First-principles data

compound, space group, case, experiment, theory, remark, result
BiSbSeS2, -, two-dimensional crystal, -, PBE, doubtful, ionisation energy 6.0 eV
IrPdGe, P4/nmm, "neutral vacancy on the Ge sublattice (V(Ge)), cell size N_atoms = 24", -, LDA, -, DOS within ~0.4 eV of EF 0.789 states/eV per atom
Ti2CoNiSi2, Pmn21, "neutral Si vacancy (next to 1 Co, 3 Ni and 5 Ti), 24-atom cell, from the pure elements", -, r2SCAN, doubtful: it includes the strain energy of another functional's geometry, defect formation energy 3.8 eV
wurtzite ZnS, -, -, volume = 19.81 Å³/atom (diffraction), r2SCAN, -, cell volume per atom 20 Å³/atom
Cu6Zn, R-3m, -, -, PBEsol, -, enthalpy of formation 0.0 eV atom⁻¹
ordered Sn0.5Ge0.5, F-43m, -, -, PBEsol, -, enthalpy of formation 0.0 eV atom⁻¹
MgLa2TiO6, P2_1/c, "(010) face, 11.1 Å thick film", -, revPBE, -, CBM depth below vacuum 2.5 eV
Pb2SnSe2Te, C2/m, -, -, r2SCAN, -, lattice parameter along the a axis 7.645 angstrom; unit-cell edge length b 13.24 angstrom; unit-cell parameter c 4.411 angstrom
ZrNBr, Pmmn, "sheet, 1 layer", -, PBE+D3(BJ), -, CBM depth below vacuum 4.6 eV
Ni3Sn3Bi, Cm, "(010) face, 8.2 Å thick film", -, r2SCAN+rVV10, doubtful: it includes the strain energy of another functional's geometry, surface energy σ 1.2 J/m^2
Mg3CdS4, Pm-3m, "neutral Li interstitial, 32-atom cell, from the pure elements", -, r2SCAN, doubtful: it includes the strain energy of another functional's geometry, defect formation energy 0.7 eV
Ge2BiSb3Te8, Pm, "sheet, 2 layers", -, LDA, doubtful, vacuum work function 4.5 eV